DFT results

compound	symmetry	system	experiment	functional	remark	result
HfTiZr2N4	Pmm2	1 + 1 superlattice	-	TPSS	-	density of states within about 0.4 eV of the Fermi level 0.287 states/eV per atom
Bi2 S3	-	two-dimensional (2D) nanosheet, parallel bilayer, S-on-Bi stacking	-	PET-OMat-S+D3(BJ) (machine-learned potential)	-	binding energy of the two layers 0.304 J/m²
HfZrCl8	P2	1 + 1 superlattice	-	r2SCAN+D3(BJ)	-	volume 27.1 Å³ per atom
Ge4S2TeSe	Pm	1 + 1 superlattice	-	r2SCAN0	-	calculated band gap 1.09 eV
Bi1 Sb1 Se2 Te1	-	two-dimensional (2D) nanosheet, double layer, interlayer rotation 180°, Se–Se eclipsed across the interface	-	LDA	-	calculated smallest direct gap 0.828 eV
tetragonal Al2 Co4 Ti1 W1	P4/mmm, tetragonal	1/1 superlattice	-	PBE	-	net moment 0.48 μB per atom
tetragonal Ge1 Hf2 O8 Si1	I-4, tetragonal	-	-	RPBE	doubtful	hole mass (harmonic mean over directions) 1.503 m_e
trigonal Al1 C1 Ga1 O1	P3m1, trigonal	-	-	MACE-MPA-0 (machine-learned potential)	-	bulk modulus 137 GPa
InGaSSe	-	sheet, two layers, parallel, Se over Ga	-	revPBE+D3(BJ)	-	ionization potential 5.76 eV
tetragonal O3 Sr1 Ti1	P4mm, tetragonal	-	O3 Sr1 Ti1 (Pm-3m): volume 11.91 Å³/atom (diffraction)	PBE	-	volume 12.3 Å³ per atom
CuPt-ordered In2AsSb	R3m, rhombohedral	-	-	r2SCAN	-	volume 31.8 Å³ per atom
monoclinic Mg2 S3 Se1 Zn2	Cm, monoclinic	4/4 superlattice	-	GLLB-SC	-	mean electron mass 0.25 electron masses
hexagonal Co3 Si2	P-6m2, hexagonal	-	-	PBE	-	density of states within about 0.4 eV of the Fermi level 0.970 states/eV per atom; spin polarisation near the Fermi level -27.75 %; largest spin moment on one atom 0.582 μB
GaTe	-	sheet	-	PBE+D3	-	electron affinity 3.82 eV
SnSiCS	-	sheet, two layers, turned 180°, Sn over S	-	MACE-MPA-0+D3(BJ) (machine-learned potential)	-	binding energy of the two layers 0.204 J/m²
tetragonal Br1 Cl1 Pb1	P-421m, tetragonal	2/2 superlattice	-	LDA	-	volume 33.3 Å³ per atom
monoclinic Al1 As2 In3 P2	Cm, monoclinic	4/4 superlattice	-	revPBE	-	hole mass (harmonic mean over directions) 0.086 m_e
cubic Li1 Na1 Te4 Zn3	P-43m, cubic	1/1 superlattice	-	LDA	-	volume 27.0 Å³ per atom
EuGe2	P6/mmm	-	-	PW91	doubtful	density of states within about 0.4 eV of the Fermi level 0.417 states/eV per atom; spin polarisation near the Fermi level 16.61 %
orthorhombic Mo2 W1	Fmmm, orthorhombic	-	-	PET-MAD-S 1.6 (machine-learned potential)	-	energy of formation 0.00 eV per atom
orthorhombic Ge1 Pt2 Si1	Pmn21, orthorhombic	-	-	PBE	-	density 12.64 g/cm³; mean distance to the nearest neighbour 2.482 Å; lattice constant a 3.653 Å; lattice constant b 5.806 Å; lattice constant c 6.078 Å; mean distance from Pt to its 10 nearest neighbours 2.739 Å
WSe2	-	sheet	-	r2SCAN	-	electron affinity 3.55 eV
tetragonal Co1 Ni4	I4/m, tetragonal	-	-	SevenNet-l3i5 (machine-learned potential)	-	bulk modulus 222 GPa
PtPdTe2Se2	P2	2 + 2 superlattice	-	PBEsol	-	mean distance from Se to its 3 nearest neighbours 2.553 Å; mean distance from Te to its 3 nearest neighbours 2.663 Å
orthorhombic Co1 Cu2 Ni2 Rh1	Pmm2, orthorhombic	2/2 superlattice	-	PBE	-	net moment 0.60 μB per atom
tetragonal Br2 Cs1 Rb1	P4/mmm, tetragonal	1/1 superlattice	-	r2SCAN+SOC	-	volume 37.8 Å³ per atom
Se2 Sn1	-	two-dimensional (2D) nanosheet, parallel bilayer, Se-on-Sn stacking	-	PET-MAD-S 1.6+D3(BJ) (machine-learned potential)	-	binding energy of the two layers 0.293 J/m²
hexagonal Mo1 Se4 Ti1	P-6m2, hexagonal	-	-	GFN1-xTB (tight binding)	doubtful: it relaxed to a cell whose proportions differ from the given one's by over 8%	calculated band gap 0.00 eV
orthorhombic Hg1 S2 Zn1	Pmn21, orthorhombic	-	-	PBEsol	-	calculated band gap 0.46 eV
Se2 Ti1	-	two-dimensional (2D) nanosheet, parallel bilayer, Se-on-Ti stacking	-	r2SCAN	-	density of states within about 0.2 eV of the Fermi level 0.240 states/eV per atom
hexagonal Al1 C1 Nb1 W1	P63mc, hexagonal	-	-	PBEsol	-	volume 13.7 Å³ per atom
SnSb2Te4	-	sheet, two layers, turned 180°, Te over Te	-	LDA	-	ionization potential 5.10 eV